When PdK$_2$H$_6$ (space group Fm$\bar{3}$m) is calculated with PET-MAD-S 1.6 (machine-learned potential), the bulk modulus is 18 GPa. We ran PET-OMAD-S (machine-learned potential) on r-Al$_2$Ti ((001) biaxial strain, ε$_∥$ = +3%, ε$_⊥$ = 0) and found that its energy relative to the unstrained cell is 20.56 meV/atom and its mean in-plane stress, positive in tension is 6.546 GPa. When C$_{14}$H$_{14}$N$_4$O$_6$ (space group P$\bar{1}$) (at 6 GPa) is calculated with r²SCAN+D3(BJ), the volume is 7.3 Å³ per atom. In the lab, C14H14N4O6 (P-1) at ambient pressure shows a volume of 9.12 Å³/atom (100 K, diffraction). We ran PET-OMat-S (machine-learned potential) on Rb$_2$SCl$_4$Br$_2$ (space group I4/mmm) and found that its volume is 31.2 Å³ per atom. When Ga$_2$AgCuW$_4$ (space group Pm) is calculated with HSE06 hybrid DFT, the volume is 15.6 Å³ per atom. When SiGeO$_4$ (space group I$\bar{4}$) is calculated with r2SCAN meta-GGA, the bulk modulus is 28 GPa. We ran PBEsol+DMFT on Fe5Ga3 (space group Cmmm) and found that its largest lasting moment of a d shell in the paramagnet is 2.287 μB and its largest instantaneous moment of a d shell is 2.584 μB. When wurtzite CdTe ((10$\bar{1}$0) biaxial strain, ε = +0.8%) is calculated with DFT (PBEsol), the volume is 34.1 Å³ per atom. When unstrained CdTe (F-43m) is measured, the volume is 34.01 Å³/atom (diffraction). When VZrHfS$_6$ (space group R3) is calculated with rev-vdW-DF2, the net magnetic moment is 0.11 μB per atom. When Li$_2$Ge$_2$S$_3$ (space group C2/m) is calculated with HSE06 hybrid DFT, the volume is 20.6 Å³ per atom. We ran DFT (PBEsol) on Ca2CrTaO6 (space group C2/m) and found that its mean electron effective mass is 0.70 electron masses. When Al$_4$InP$_4$N (space group Imm2) is calculated with DFT (PBEsol), the lowest optical phonon at the zone centre (negative if imaginary) is 74.90 cm⁻¹. We ran SevenNet-0+D3(BJ) (machine-learned potential) on C26H17F2NO4 (space group P-1) (remark: doubtful: the cell isn't fully relaxed; without LO-TO splitting) and found that its highest zone-center phonon frequency is 3296 cm⁻¹. We ran PET-MAD-S 1.6 (machine-learned potential) on CaGeTe$_2$ (space group P4/mmm) and found that its shear modulus (Hill average) is 29.28 GPa, its Young's modulus (Hill average) is 72.05 GPa, its elastic constant C11 is 83.16 GPa, its elastic constant C12 is 41.49 GPa, its elastic constant C13 is 7.41 GPa and its elastic constant C33 is 122.2 GPa. We ran r2SCAN meta-GGA on GeSnO$_2$Cl$_2$ (space group P4mm) (remark: doubtful: it includes the strain energy of another functional's geometry) and found that its formation energy is -1.06 eV per atom. We ran SevenNet-0 (machine-learned potential) on Li2YScSe4 (space group P2/m) and found that its lowest optical phonon at the zone centre (negative if imaginary) is 66.19 cm⁻¹. We ran r²SCAN+rVV10 on Sc6SeTe8 (space group P3m1) (-1% biaxial strain in the (0001) plane) and found that its lattice constant a is 4.064 Å, its lattice constant c is 30.50 Å, its density is 5.211 g/cm³, its mean distance to the nearest neighbour is 2.841 Å, its shortest distance from Sc to its first shell of neighbours is 2.639 Å and its longest distance from Sc to its first shell of neighbours is 3.035 Å. When In$_3$AgAu$_2$Y$_2$Ca (space group Imm2) is calculated with HSE06 hybrid DFT (remark: doubtful: it includes the strain energy of another functional's geometry), the formation energy is -0.70 eV per atom. When ZnPdIrCa$_2$ (space group Imm2) is calculated with r2SCAN meta-GGA, the density of states within about 0.2 eV of the Fermi level is 0.342 states/eV per atom. We ran MS-PBEl on V$_2$La (space group P6/mmm) (remark: not the ground state; doubtful) and found that its formation energy is 0.80 eV per atom. When SnSc$_4$AsTe$_2$ (space group P2/m) is calculated with r²SCAN+D3(BJ)-ATM+SOC, the density of states within about 0.2 eV of the Fermi level is 0.358 states/eV per atom. When HfZrOsCo (space group F-43m) is calculated with PBEsol+DMFT, the largest lasting moment of a d shell in the paramagnet is 0.784 μB, the largest instantaneous moment of a d shell is 1.565 μB and the mass enhancement of the quasiparticles is 2.261. When In2ZrSe3 (space group P21/m) (+2.4% biaxial strain in the (010) plane, other dimensions held) is calculated with rev-vdW-DF2, the energy relative to the unstrained cell is 5.291 meV/atom and the mean in-plane stress, positive in tension is 1.207 GPa. We ran MN15-L on PbSrF$_6$ (space group R$\bar{3}$) and found that its calculated band gap is 3.97 eV. We ran DFT (PBEsol) on Bi$_2$AsSeCl (space group I$\bar{4}$m2) and found that its volume is 27.0 Å³ per atom. We ran DFT (PBEsol) on rhombohedral GaLaO$_3$ (space group R$\bar{3}$c) and found that its density is 7.282 g/cm³, its mean distance to the nearest neighbour is 2.060 Å, its lattice constant a is 5.526 Å, its lattice constant c is 13.28 Å and its mean distance from the Ga site to its 6 nearest neighbours is 1.975 Å. In experiments on it, a = 5.579, c = 13.54 Å (high-temperature, LaAlO3 type, high-temperature phase, hexagonal axes). In experiments on GaLaO3 (perovskite, Pnma), the density is 7.208 g/cm³ (from unit-cell volume). When AlAu$_2$LaO$_4$ (space group C2/m) is calculated with SevenNet-l3i5 (machine-learned potential), the formation energy is -1.88 eV per atom. When Nb5Ag2 (space group I4/mmm) (-1.2% biaxial strain in the (110) plane) is calculated with PET-OMat-S (machine-learned potential), the energy relative to the unstrained cell is 2.877 meV/atom and the mean in-plane stress, positive in tension is -2.179 GPa. We ran MVS on ZnCd$_3$SeTe$_3$ (space group P3m1) and found that its mean electron effective mass is 0.19 electron masses. When OsRuRh8 (space group P2/m) (-1% biaxial strain in the (100) plane) is calculated with DFT-LDA (remark: doubtful: the average over energy may be far from the value at the Fermi level itself, and can even change the other way), the density of states within about 0.2 eV of the Fermi level is 1.149 states/eV per atom. We ran PET-OMat-S+D3(BJ) (machine-learned potential) on ZnHgMg$_2$S$_4$ (space group I$\bar{4}$2m) and found that its lowest optical phonon at the zone centre (negative if imaginary) is 48.28 cm⁻¹. We ran SevenNet-l3i5 (machine-learned potential) on CaScAl4 (space group Pmma) and found that its lowest optical phonon at the zone centre (negative if imaginary) is 114.6 cm⁻¹.